Calculated properties

LDA predicts that trigonal ordered Sn₀.₈₇₅Si₀.₁₂₅ [#156] (-1.5% biaxial strain in the (0001) plane) has a V/N of 30.4 Å³ per atom.
MACE-MPA-0 (machine-learned potential) predicts that rhombohedral Sc₂YLaO₆ [#146] has a V/N of 14.8 Å³ per atom.
PBE gives tetragonal Ni₄HfAs₂ [#136] a V/N of 13.3 Å³ per atom.
PBE predicts that trigonal ordered In₀.₇₅Ga₀.₂₅N [#156] (-1% biaxial strain in the (0001) plane) has a V/N of 14.8 Å³ per atom.
PBEsol gives tetragonal ZrS₂ (zirconium(IV) sulfide) [#141] a V/N of 22.9 Å³ per atom.
PBEsol predicts that rhombohedral Cd₂Ge₂N₃Cl₃ [#146] has a V/N of 16.5 Å³ per atom.
PET-OMAD-S (machine-learned potential) predicts that InNaO [P4/mmm] (-1% biaxial strain in the (001) plane) has a V/N of 16.4 Å³ per atom.
PBEsol+D3(BJ) predicts that monoclinic gallium(III) oxide has a V/N of 10.5 Å³ per atom. As measured, Ga2O3 (C2/m) has a volume of 10.44 Å³/atom (273 K, diffraction).
PBE+D3(BJ) gives trigonal Sn₃HfSe₈ [#164] (-1.2% biaxial strain in the (0001) plane) a V/N of 25.1 Å³ per atom.
PET-OMAD-S (machine-learned potential) gives orthorhombic NiFeB₂ [#31] (+2% biaxial strain in the (001) plane) a V/N of 7.9 Å³ per atom.
rev-vdW-DF2 predicts that monoclinic ordered Ge₀.₂₅Si₀.₇₅O₂ [#10] (-3.6% uniaxial strain along [100]) has a V/N of 8.2 Å³ per atom.
MACE-MPA-0 (machine-learned potential) gives rhombohedral Mn₃CuLi₂O₈ [#160] a V/N of 10.3 Å³ per atom.
r2SCAN predicts that hexagonal AgC₆ [#191] has a V/N of 13.9 Å³ per atom.
PBEsol predicts that BiPd [Cmc21] has a V/N of 20.9 Å³ per atom. In experiments on it, the volume is 20.90 Å³/atom (diffraction).
MACE-MPA-0 (machine-learned potential) gives rhombohedral B₁₃C₂ (-0.75% biaxial strain in the (10-10) plane) a V/N of 7.3 Å³ per atom.
PBEsol gives tetragonal ScAs₂S₄I [#123] a V/N of 26.7 Å³ per atom.
MACE-MPA-0 (machine-learned potential) gives tetragonal KNiF₃ (potassium nickel trifluoride) [#140] (remark: not the ground state) a V/N of 13.5 Å³ per atom.
MACE-MPA-0 (machine-learned potential) gives monoclinic Fe₂LuO₄ [#12] (-1% biaxial strain in the (001) plane) a V/N of 13.0 Å³ per atom. Experimentally, unstrained Fe2LuO4 (R-3m) has a volume of 12.34 Å³/atom (diffraction).
SevenNet-l3i5 (machine-learned potential) predicts that orthorhombic SnSi₂Ge₃ [#44] (-3% uniaxial strain along [010]) has a V/N of 23.7 Å³ per atom.
PBE+D3(BJ) predicts that monoclinic VAlAs₂I₂ [#8] (-1.5% uniaxial strain along [010]) has a V/N of 25.7 Å³ per atom.
SevenNet-l3i5 (machine-learned potential) predicts that HfTiO4 [R-3m] has a V/N of 10.2 Å³ per atom.
CHGNet 0.3.0 (machine-learned potential) predicts that M'-dysprosium tantalate (-1% uniaxial strain along [010]) (remark: not the ground state) has a V/N of 12.5 Å³ per atom. When unstrained DyTaO4 (P2/c) is measured, the volume is 12.36 Å³/atom (diffraction).
PBEsol gives rhombohedral AlGa₃PAs₃ [#160] a V/N of 22.1 Å³ per atom.
PET-OMat-S (machine-learned potential) predicts that Be3PBi [Pmm2] has a V/N of 16.6 Å³ per atom.
PBEsol gives monoclinic ordered In₀.₅Ga₀.₅As [#8] (-3% biaxial strain in the (001) plane) a V/N of 24.3 Å³ per atom.
r2SCAN gives NbTi3O8 [Pmm2] (+2.4% biaxial strain in the (010) plane) a V/N of 17.9 Å³ per atom.
AM05 gives orthorhombic ordered Si₀.₅Ge₀.₅ [#51] (+3% biaxial strain in the (010) plane) a V/N of 22.3 Å³ per atom.
LAK gives hcp iridium (-2% biaxial strain in the (0001) plane) a V/N of 14.4 Å³ per atom. Experimentally, unstrained Ir (Fm-3m) has a volume of 14.15 Å³/atom (diffraction).
rev-vdW-DF2 predicts that β-tin monoselenide (+0.8% uniaxial strain along [001]) has a V/N of 26.9 Å³ per atom. In experiments on unstrained SnSe (Fm-3m), the volume is 27.27 Å³/atom (diffraction).
PET-OMAD-S (machine-learned potential) gives orthorhombic ZrGeO₄ (zirconium germanate) [#65] a V/N of 11.1 Å³ per atom. Experimentally, ZrGeO4 (I41/a) has a volume of 10.41 Å³/atom (diffraction).
PET-MAD-S 1.6 (machine-learned potential) gives CsLiMoSe4 [F-43m] a V/N of 46.5 Å³ per atom.
PET-OMat-S (machine-learned potential) gives tetragonal NaSbTe₂ [#123] a V/N of 30.7 Å³ per atom.